Calculated properties

Q: What does DFT (PBEsol) give for hexagonal NbAuAl [#194]?
A: The lowest zone-center optical phonon frequency (negative if imaginary) is 70.50 cm⁻¹, the phonon-limited basal-plane resistivity at 300 K is 62.94 uOhm cm, the phonon-limited resistivity along the c axis at 300 K is 43.65 uOhm cm, the electron-phonon interaction constant lambda is 0.488 and the electron mean free path λ (300 K) is 3.308 nm.

Task: estimate the rigid-ion Morse (force field) result for rhombohedral SrAl2TiO6 [#148].
Answer: lowest zone-center optical phonon frequency (negative if imaginary) 110.2 cm⁻¹

Q: What does r2SCAN meta-GGA give for Ga2AlBP4 [R3m] (-1.5% biaxial strain in the (11-20) plane) (remark: without LO-TO splitting)?
A: The highest-frequency Γ mode without LO–TO splitting is 745 cm⁻¹.

Q: What does HSE06 hybrid DFT give for Sc4BiSb3S4 [I4mm]?
A: The enthalpy of formation is -1.31 eV per atom.

Q: What does PET-MAD-S 1.6 (machine-learned potential) give for CuAg3Si2Se6 [P1] (at 1.5 GPa)?
A: The lowest zone-center optical phonon frequency (negative if imaginary) is 23.64 cm⁻¹.

Q: What does r2SCAN meta-GGA give for tetragonal LaYV2O8 [#119] (at 9 gigapascals)?
A: The lowest zone-center optical phonon frequency (negative if imaginary) is -67.24 cm⁻¹, the average ε_∞ is 4.071, the mean long-wavelength refractive index is 2.018 and the linear birefringence (e-ray index minus o-ray index) is 0.180.

Q: What does r2SCAN meta-GGA give for CuAu2Ag6Sn3 [C2/m]?
A: The cell volume per atom is 18.4 A^3/atom.

Q: What does GW (G0W0@PBE) give for orthorhombic silver(I) dicyanamide [#62]?
A: The theoretical E_g (direct) is 5.565 eV.

Q: What does HISS give for Cu2SiS3 [Cmc21] (+0.75% biaxial strain in the (010) plane)?
A: The theoretical energy band gap is 2.83 eV.
In experiments on unstrained Cu2SiS3 (Cc), the band gap is 2.56 eV (powder).

Task: estimate the PET-OMAD-S (machine-learned potential) result for tetragonal SrPt3Ga4 [#123].
Answer: enthalpy of formation -0.70 eV per atom

Task: estimate the HISS result for cubic Ag6SbAsO8 [#195].
Answer: shear modulus (VRH average) 14.45 GPa, VRH Young's modulus 40.78 GPa, Γ-point frequency of the computational cell's topmost phonon branch 832.6 cm⁻¹, polycrystalline Poisson's ratio ν (Hill average) 0.411, aggregate compressional wave velocity V_P 3.794 km s⁻¹ and polycrystalline shear wave velocity 1.472 km s⁻¹

Q: What does CHGNet 0.3.0 (machine-learned potential) give for L12 TiPd3 [#221]?
A: The cell volume per atom is 15.2 A^3/atom.
In experiments on it, the volume is 13.94 Å³/atom (diffraction).

Task: estimate the vdW-DF-C09 result for rhombohedral LaFBrI [#160].
Answer: bulk modulus K 32 GPa

Task: estimate the r2SCAN meta-GGA result for Li2BaI4 [C2/m] (remark: without LO-TO splitting).
Answer: highest-frequency Γ mode without LO–TO splitting 303 cm⁻¹

Q: What does BEEF-vdW give for orthorhombic ScV2N3 [#71]?
A: The density of states N(E) averaged over approximately E_F ± 0.2 eV is 0.648 states/eV per atom.

Q: What does r2SCAN meta-GGA give for rhombohedral WTi2TaC4 [#160] (in the WTi2VC4 lattice)?
A: The avg. NN distance r_NN is 2.139 Å and the average of the 6 shortest interatomic distances from the Ta site is 2.169 Å.